DFT results

(100)-oriented tetragonal ThBa2S6 surface (P42/nmc, #137), thickness t = 8.2 Å by HSE06 → calculated smallest direct gap 1.831 eV; vs measured: bulk ThBa2S6 (P42/nmc): band gap = 2.46 eV (optical measurement)
(100)-oriented tetragonal RbClF surface (I4/mmm, #139), thickness t = 7.9 Å by MS-PBEl → calculated smallest direct gap 2.987 eV
rhombohedral CaS2O6 (R3, #146) by HSE06+D3 → calculated smallest direct gap 7.615 eV
(001)-oriented ullmannite-type IrSbS surface, thickness t = 9.0 Å by HISS → calculated smallest direct gap 1.182 eV
MgPb6S7 (C2/m), (100) surface, 12.9 Å film by HSEsol → calculated smallest direct gap 1.962 eV
(010)-oriented monoclinic CdMg2Te3 surface (Cc, #9), thickness t = 20.5 Å by HSE06 → calculated smallest direct gap 2.781 eV
Re2SeTe3 (P-1), sheet, 1 layer by HSE06+D3 → calculated smallest direct gap 1.779 eV
(101)-oriented tetragonal CsIF surface (I4/mmm, #139), thickness t = 8.5 Å by HISS → calculated smallest direct gap 3.364 eV
(11-20)-oriented hexagonal PbFrCO3F surface (P-6m2, #187), thickness t = 5.4 Å by HSE06 → calculated smallest direct gap 4.854 eV
(010)-oriented orthorhombic Al2GaB2N5 surface (Imm2, #44), thickness t = 21.4 Å by r2SCAN → calculated smallest direct gap 2.465 eV
Mg3Hg2Se5 (I-4m2), (100) surface, 8.5 Å film by HISS → calculated smallest direct gap 2.260 eV
monoclinic WYN3 (C2/c, #15) by TM → calculated smallest direct gap 2.630 eV
(010)-oriented monoclinic Zn3SeTe2 surface (Cc, #9), thickness t = 12.6 Å by r²SCAN+D4 → calculated smallest direct gap 2.067 eV
triclinic GaFrSSe (P-1, #2) by TASK → calculated smallest direct gap 4.289 eV
RbLiCl2 (P4/nmm) by WC → calculated smallest direct gap 5.065 eV
LiSrP (P63/mmc) by GW (G0W0 from r²SCAN) → calculated smallest direct gap 2.403 eV
CoAlCl6 (C2), sheet, 3 layers by LDA → calculated smallest direct gap 1.122 eV
(001)-oriented monoclinic ordered Zr0.5Ti0.5O2 surface (C2/m, #12), thickness t = 21.7 Å by HSE06 → calculated smallest direct gap 4.313 eV; vs measured: bulk Zr0.5Ti0.5O2 (alloy, Pbcn): band gap = 3.65 eV (diffuse reflectance at room temperature)
(010)-oriented α-PbO2-type magnesium fluoride surface, thickness t = 11.1 Å by HSE06 → calculated smallest direct gap 8.649 eV; vs measured: bulk MgF2 (P42/mnm): band gap = 12.4 eV (reflectance)
GaAl2As3 (P63mc) by HSEsol → calculated smallest direct gap 1.822 eV
(10-11)-oriented rhombohedral BaNa4As2 surface (R-3m, #166), thickness t = 12.8 Å by HSE06 → calculated smallest direct gap 0.480 eV
SnInS2Br (P21/m), sheet, 1 layer by r²SCAN+rVV10 → calculated smallest direct gap 2.154 eV
cubic AlPtTa (F-43m, #216) by rMS-RPBEl → calculated smallest direct gap 0.593 eV
ScBN2 (P3m1), (11-20) surface, 6.1 Å film by HSE06 → calculated smallest direct gap 1.939 eV
ScYRb2S4, (11-20) slab, thickness ≈ 8 Å, Na substituted for the outermost Rb by r2SCAN → calculated smallest direct gap 2.678 eV
rhombohedral Zr2HfS3Se3 (R3, #146), 2D form, 1L by HISS+SOC → calculated smallest direct gap 2.444 eV, hole mass (harmonic mean over directions) 0.224 m_e
MgSc2SnO6, (10-10) film, about 9 Å thick (on the ordered crystal's own axes), with Ga for the outermost Sc by HSE06 → calculated smallest direct gap 2.341 eV
Sn2SSe3 (Pmn21), sheet, 2 layers by r²SCAN+D3(BJ) → calculated smallest direct gap 1.118 eV
LuPO4 (I41/a) by HISS → calculated smallest direct gap 8.906 eV; vs measured: LuPO4 (I41/amd): band gap = 8.27 eV (approximate value)
rhombohedral Cd3Mg2S4Se (R3m, #160) by rev-vdW-DF2 → calculated smallest direct gap 1.066 eV
(010)-oriented orthorhombic CaAs2 surface (Pnma, #62), thickness t = 7.6 Å by HSE06 → calculated smallest direct gap 1.450 eV
(100)-oriented tetragonal Zn2CdSTe2 surface (I-4m2, #119), thickness t = 6.3 Å by HISS → calculated smallest direct gap 2.293 eV